{"compound": "K₂CuO₂", "space_group": "Immm", "system": "temperature: 300", "method": "r²SCAN+U", "relative weight of four-phonon processes in the scattering of heat-conducting phonons at 300 K (r2SCAN+U Boltzmann transport) [%]": 21.1, "Λ50 (r2SCAN+U phonon BTE, 300 K) [nm]": 7.0}
{"compound": "LiAlGe₆", "space_group": "P1̄", "method": "HSE06", "calculated minimum direct energy gap [eV]": 0.85}
{"compound": "RbB₄N₄", "space_group": "P6̄m2", "system": "wavelength: 1550, thickness: 10", "method": "r2SCAN", "CIELAB a*": -2, "b*": 22, "chroma C*": 22, "solar absorptance αs (flat surface) [%]": 61, "T_vis (daylight, 10 nm thick film) [%]": 93, "hyperbolic bandwidth [eV]": 0.79}
{"compound": "ScCo₂In", "space_group": "Pmma", "system": "(001) facet", "method": "r2SCAN", "workfunction [eV]": 4.30}
{"compound": "CuAu₂TaTe₄", "space_group": "P4̄2m", "system": "temperature: 600, carriers: electrons, doping: 19", "method": "r²SCAN's bands with HSE06's correction to the gap (with spin-orbit coupling)", "calculated Eg (with SOC) [eV]": 1.42}
{"compound": "Rb₄Hf₄Ge₃O₁₆", "space_group": "Pba2", "system": "(110) facet", "method": "r2SCAN", "ionization potential (IP) [eV]": 4.30}
{"compound": "RbBiInF₆", "space_group": "F4̄3m", "method": "r2SCAN", "transport spin polarization (negative if minority spins dominate) [%]": 0.00, "lowest intraband plasma frequency over all polarization directions [eV]": 2.41, "maximum plasma frequency over all directions [eV]": 2.41, "ρ0λ [10⁻¹⁶ Ω m²]": 33.9, "(ρλ)_min (best transport axis) [10⁻¹⁶ Ω m²]": 33.9, "ρλ along the worst axis [10⁻¹⁶ Ω m²]": 33.9}
{"compound": "Ag₂BeSiO₄", "space_group": "I4̄", "method": "r2SCAN", "volume [Å³ per atom]": 11.1}
{"compound": "delafossite copper aluminum oxide", "space_group": "R3̄m", "system": "temperature: 300", "method": "Boltzmann equation in PET-MAD, on a structure that the potential relaxed and DFT didn't", "coherence (tunnelling) conductivity normalised to total κL at 300 K (BTE, MLIP force constants) [%]": 0.29, "MLIP-BTE ratio of four-phonon to total scattering for heat-conducting modes at T = 300 K [%]": 8.9, "thermal-conductivity-weighted median phonon mean free path at 300 K from the BTE with a machine-learning interatomic potential [nm]": 81.4, "BTE-calculated a-axis lattice thermal conductivity κL at T = 300 K using a machine learning potential (MLP) [W/(m K)]": 52.15, "lattice thermal conductivity along the b axis at 300 K from the Boltzmann transport equation with a machine-learning potential [W/(m K)]": 52.15, "κL along c at 300 K (MLIP-BTE) [W/(m K)]": 78.30, "lab value": "thermal conductivity = 3.5 W/(m K) (delafossite, 298 K, bulk material), thermal conductivity = 3.5 W/(m K) (delafossite, 298 K)"}
{"compound": "SiO2", "space_group": "I-42d", "system": "temperature: 300", "method": "Boltzmann equation in PET-MAD, on a structure that the potential relaxed and DFT didn't", "coherence (tunnelling) conductivity normalised to total κL at 300 K (BTE, MLIP force constants) [%]": 4.59, "MLIP-BTE ratio of four-phonon to total scattering for heat-conducting modes at T = 300 K [%]": 23.2, "thermal-conductivity-weighted median phonon mean free path at 300 K from the BTE with a machine-learning interatomic potential [nm]": 12.8, "BTE-calculated a-axis lattice thermal conductivity κL at T = 300 K using a machine learning potential (MLP) [W/(m K)]": 14.06, "lattice thermal conductivity along the b axis at 300 K from the Boltzmann transport equation with a machine-learning potential [W/(m K)]": 14.06, "κL along c at 300 K (MLIP-BTE) [W/(m K)]": 11.10, "lab value": "SiO2 (P3121): thermal conductivity = 10.8 W/(m K) (along c, 295 K, beam-offset square-pulsed source thermoreflectance); SiO2 (α-quartz, P3121): thermal conductivity = 6.8 W/(m K) (single crystal, in the basal plane, 273 K)"}
{"compound": "CdZn3S4", "space_group": "P-43m", "system": "temperature: 300", "method": "Boltzmann equation in PET-MAD, on a structure that the potential relaxed and DFT didn't", "Tr(κL)/3 at 300 K (BTE, ML interatomic potential) [W/(m K)]": 14.10, "largest eigenvalue of the κl tensor at 300 K (MLIP + BTE) [W/(m K)]": 14.10, "lowest directional lattice thermal conductivity at 300 K from the Boltzmann transport equation with a machine-learning interatomic potential [W/(m K)]": 14.10, "κph anisotropy ratio (max/min, 300 K, MLFF + BTE)": 1.00, "direction-averaged LTC in the isotopically pure limit at 300 K (MLP-based phonon BTE) [W/(m K)]": 14.92, "mean relative phonon linewidth at 300 K (BTE, machine-learning potential) [%]": 1.50}
{"compound": "ZnAlAsTe", "space_group": "R3m", "method": "G0W0 with spin-orbit coupling", "calculated Eg [eV]": 2.04}
{"compound": "Hf3Zr2NbN6", "space_group": "C2/m", "method": "r2SCAN", "modulus of rigidity [GPa]": 157, "elastic modulus (E) [GPa]": 396}
{"compound": "Li₄Mg₂GaAl", "space_group": "R3m", "method": "r2SCAN", "electrical resistivity due to phonon scattering at 300 K in the direction of highest conductivity, calculated with r²SCAN [μΩ cm]": 11.38, "density × phonon-limited electrical resistivity at 300 K [μΩ cm g/cm³]": 24.5}
{"compound": "VOF3", "space_group": "P-421m", "method": "r2SCAN", "volume [Å³ per atom]": 13.2, "lab value": "VOF3 (P21/c): volume = 13.02 Å³/atom (183 K, diffraction)"}
{"compound": "Ag₂ZnSiS₄", "space_group": "Pc", "system": "(010) facet", "method": "r2SCAN", "ionization potential (IP) [eV]": 6.11}
{"compound": "CaW₆O₁₂", "space_group": "R3̄", "method": "r2SCAN", "net magnetic moment μ [μB/atom]": 0.00}
{"compound": "SnGeTe₂", "space_group": "R3m", "method": "r2SCAN", "volume [Å³ per atom]": 32.9}
{"compound": "delafossite cuprous ferrite", "method": "r²SCAN+U", "volume [Å³ per atom]": 11.5, "lab value": "volume = 11.41 Å³/atom (diffraction)"}
{"compound": "V₂Fe₄GeSi", "space_group": "R3̄m", "system": "double counting: fixed, bands: pbesol, kelvin: 600", "method": "PBEsol+DMFT at 600 K with a fixed double counting", "relative change in resistivity for a tenfold reduction in the assumed scattering rate [%]": 46}
{"compound": "Cs₂HgSiTe₄", "space_group": "C2", "method": "r²SCAN+rVV10", "orientation-averaged dn/dp [10⁻³ per GPa]": 140.92, "highest photoelastic stress coefficient [per TPa]": 102.49, "maximum acousto-optic figure of merit M2 for longitudinal waves [10⁻¹⁵ s³/kg]": 860.40, "Brillouin figure (n⁷p²/ρv)_max [10⁻⁹ m² s/kg]": 4373}
{"compound": "Ag₃Cu₃P₂S₈", "space_group": "P1", "system": "(032̄) facet", "method": "r2SCAN", "remark": "perhaps lowered by a distortion", "surface energy σ [J m-2]": 0.24}
{"compound": "CsNbW₂Se₆", "space_group": "P6̄2m", "system": "temperature: 600, bands: hse06, carriers: electrons, doping: 19", "method": "strained cells' stresses (r²SCAN+rVV10)", "longitudinal elastic constant supplied to AMSET [GPa]": 70}
{"compound": "Mg₆B₂N", "space_group": "P6̄m2", "method": "r2SCAN", "E_form [eV atom⁻¹]": -0.25}